Calculated properties

| Crystal | Space group | Case | Theory | Remark | Volume [Å³ per atom] | measured |
|---|---|---|---|---|---|---|
| Sc6AsN5 | P31m | - | SevenNet-l3i5 (machine-learned potential) | - | 16.0 | - |
| ordered MgPbP₁.₅As₀.₅ | C2, No. 5 | - | HSE | - | 27.0 | - |
| C6H4N2Se | P21/c | at 1.5 GPa | r2SCAN+rVV10 | - | 10.7 | C6H4N2Se (P21/c) at ambient pressure: volume 12.63 Å³/atom (291 K, diffraction) |
| WAu₅ | P6̄2m, No. 189 | +2.4% biaxial strain in the (0001) plane | EAM (force field) | - | 17.7 | - |
| Hf₃PtCu₂Zn₃ | P6̄2m, No. 189 | - | TM | - | 15.9 | - |
| Nb₃Cu | Pm3̄n, No. 223 | - | HSE | - | 16.5 | - |
| Zr₂TiMoS₈ | P3̄m1, No. 164 | - | rev-vdW-DF2 | - | 20.1 | - |
| TiMoAuAl₅ | Pmm2, No. 25 | - | PET-MAD-S 1.6 (machine-learned potential) | - | 15.4 | - |
| L21 MnCo₂Si | - | -1.2% biaxial strain in the (001) plane | DFT-LDA | - | 10.3 | unstrained MnCo2Si (Fm-3m): volume 11.09 Å³/atom (diffraction) |
| C₆H₁₈BGaO | P2₁/c, No. 14 | at 2 GPa | r2SCAN+D3(BJ)-ATM | - | 7.4 | C6H18BGaO (P21/c) at ambient pressure: volume 9.26 Å³/atom (190 K, diffraction) |
| Ba₂HfGeO₆ | P4/mmm, No. 123 | - | SevenNet-l3i5 (machine-learned potential) | - | 13.8 | - |
| Ti₂VSi₂ | P4/mbm, No. 127 | - | SCAN+rVV10 | - | 14.4 | - |
| In₂B₂N₃As | Imm2, No. 44 | - | PET-OMat-S (machine-learned potential) | - | 13.7 | - |
| Zr3Ga5 | Pmmm | - | SevenNet-l3i5 (machine-learned potential) | doubtful: it relaxed to a cell whose proportions differ from the given one's by over 8% | 18.4 | - |
| Pt₂NiAl₃ | P4̄m2, No. 115 | at 16 GPa | r²SCAN | - | 15.1 | - |
| BaAl₄O₇ | C2/c, No. 15 | - | rigid-ion Morse (force field) | - | 13.2 | - |
| Sr₃AsClBr₂ | P4/mmm, No. 123 | +0.5% biaxial strain in the (001) plane | MACE-MPA-0 (machine-learned potential) | - | 35.1 | - |
| ordered ScSb₀.₅As₀.₂₅P₀.₂₅ | P3̄m1, No. 164 | - | HSE | - | 22.4 | - |
| MgYAu₂ | Amm2, No. 38 | - | OFR2 | - | 21.3 | - |
| Fe₃Mn₂Ni | C2/m, No. 12 | at 9 GPa | GGA-PBEsol | - | 9.8 | - |
| Zr₆CN₄O | C2, No. 5 | -1.5% biaxial strain in the (001) plane | r²SCAN | - | 12.0 | - |
| Ru₂₁B₆Sn₂ | Fm3̄m, No. 225 | - | r²SCAN | - | 12.5 | - |
| Ta₂CN | I4₁/amd, No. 141 | - | r²SCAN | - | 11.0 | - |
| CuCd₂InSe₄ | Cm, No. 8 | - | PBEsol+D3(BJ) | - | 25.1 | - |
| Na3LiGa4C4 | P-6m2 | - | r²SCAN | - | 14.7 | - |
| Nb₇Ge | I4/mmm, No. 139 | +3% uniaxial strain along [110] | r²SCAN | - | 17.8 | - |
| NaS | Cmce | - | SevenNet-0 (machine-learned potential) | doubtful: it relaxed to a cell whose proportions differ from the given one's by over 8% | 24.1 | NaS (R-3m): volume 26.23 Å³/atom (diffraction) |
| MgCdZn₄Se₆ | P3m1, No. 156 | -1.5% uniaxial strain along [1-100] | PET-OMat-S+D3(BJ) (machine-learned potential) | - | 24.0 | - |
| GeI3 | R-3 | - | DFT-LDA | - | 37.6 | - |
| TiZn₂Al₅ | C2/m, No. 12 | -2% biaxial strain in the (010) plane | r²SCAN | - | 15.4 | - |
| CsGeN | P4/nmm | - | GGA-PBEsol | - | 31.1 | - |
| K₂H₂Te | C2/c, No. 15 | - | AM05 | - | 27.9 | - |